Simulation summary

KZnCrO4F (space group C2/c) / DFT-HSE06 / theoretical bandgap 3.84 eV
Cr2Co4Ga7 (space group R-3m) / DFT-r2SCAN / theoretical bandgap 0.00 eV
Zn2SbI (space group I-42d) / HSE06+D3 / theoretical bandgap 2.13 eV
Cs4ZnGa2SnTe8 (space group Cc) / DFT-HSE06 / theoretical bandgap 1.45 eV
Ba2Pb3O8 (space group C2/m) / DFT-HSE06 / theoretical bandgap 2.46 eV
Mg4Ru3OsB16 (space group Pm) / DFT-HSE06 / theoretical bandgap 0.00 eV
CrF2 (space group P42/mnm) / DFT-HSE06 / theoretical bandgap 3.43 eV
K2NiF6 (space group P-3m1) / DFT-HSE06 / theoretical bandgap 4.45 eV
Zn3SeS2 (space group Cc) / DFT-HSE06 / theoretical bandgap 2.99 eV
CuRhO2 (space group P3m1) / r²SCAN+U / theoretical bandgap 0.99 eV [expt.: CuRhO2 (3-layer polytype, R-3m): band gap = 1.9 eV (powder, absorption edge in diffuse reflectance)]
LaScSiO (space group P4/nmm) / DFT-HSE06 / theoretical bandgap 0.52 eV
Ag3SnGe4P6 (space group I-42m) / DFT-HSE06 / theoretical bandgap 1.01 eV
BaScHfSbS6 (space group Pc) / HSEsol / theoretical bandgap 2.13 eV
ScGeTe3 (space group R-3) / DFT-r2SCAN / theoretical bandgap 0.78 eV
Lu2O2Se (space group P-3m1) / DD-RSH-CAM with spin-orbit coupling / theoretical bandgap 3.39 eV
Ba7Sr2Si12O15(CN2)6N8 (space group P1) / PBE0 / theoretical bandgap 5.68 eV